When CuPO3 (space group No. 19) is calculated with DFT (r2SCAN), the volume is 13.9 Å³ per atom.
When LaAgZnTeO6 (space group P21) is calculated with DFT (r2SCAN), the volume is 12.4 Å³ per atom.
We ran r²SCAN+rVV10 on chalcopyrite InAgSe2 and found that its volume is 27.6 Å³ per atom. Experiment gives it a volume of 27.00 Å³/atom (diffraction).
When ScCdYO4 (space group No. 62) is calculated with DFT (r2SCAN), the volume is 12.5 Å³ per atom.
When CuP2 (space group No. 14) is calculated with DFT (r2SCAN), the volume is 16.0 Å³ per atom. Experiment gives it a volume of 16.14 Å³/atom (diffraction).
When ZnCd3Se4 (space group No. 215) is calculated with HSEsol, the volume is 26.4 Å³ per atom.
We ran DFT (r2SCAN) on Y5Si2B8 (space group No. 127) and found that its volume is 14.2 Å³ per atom.
When Zr2ScN3 (space group No. 129) is calculated with DFT (r2SCAN), the volume is 11.8 Å³ per atom.
We ran DFT (r2SCAN) on Gd2C (space group No. 164) and found that its volume is 23.6 Å³ per atom.
We ran DFT (r2SCAN) on Rh2Fe3 (space group No. 166) and found that its volume is 13.1 Å³ per atom.
We ran r²SCAN+rVV10 on Co3TbB2 (space group No. 191) and found that its volume is 10.7 Å³ per atom. In experiments on it, the volume is 11.07 Å³/atom (diffraction).
We ran r²SCAN+rVV10 on W8Al7CoY8O48 (space group No. 1) and found that its volume is 10.9 Å³ per atom.
We ran r²SCAN+rVV10 on VTcN4H4 (space group Pm) and found that its volume is 7.8 Å³ per atom.
We ran r²SCAN+rVV10 on Ga2ZnGeAs4 (space group No. 121) and found that its volume is 22.4 Å³ per atom.
When sulvanite-type TaCu3Se4 is calculated with r²SCAN+rVV10, the volume is 22.1 Å³ per atom.
When CaK2SiS4 (space group No. 7) is calculated with hybrid DFT (HSE06), the volume is 27.1 Å³ per atom.